Calculated properties

* Ti$_2$ThO$_6$ (space group C2/c, no. 15): r²SCAN atomic volume 12 A^3/atom; vs experiment: volume 12.07 Å³/atom (diffraction)
* Si3GeO8 (space group C2/m): vdW-DF2 atomic volume 9 A^3/atom
* AlGaN$_2$ (space group P3m1, no. 156): optB86b-vdW atomic volume 11 A^3/atom
* Zn$_5$NiMn$_4$ (space group Cmmm, no. 65), +1% biaxial strain in the (001) plane: GGA-PBEsol atomic volume 12 A^3/atom
* Zn$_3$Mg$_2$O$_5$ (space group Cm, no. 8): SevenNet-0 (machine-learned potential) atomic volume 12 A^3/atom
* RhRu (space group C2, no. 5), -0.5% biaxial strain in the (010) plane: r²SCAN atomic volume 14 A^3/atom
* MoTi (space group Pm$\bar{3}$m, no. 221): GGA-PBE atomic volume 16 A^3/atom
* NbRu (space group Cmmm): GGA-PBEsol atomic volume 15 A^3/atom; vs experiment: NbRu (P4/mmm): volume 15.88 Å³/atom (diffraction)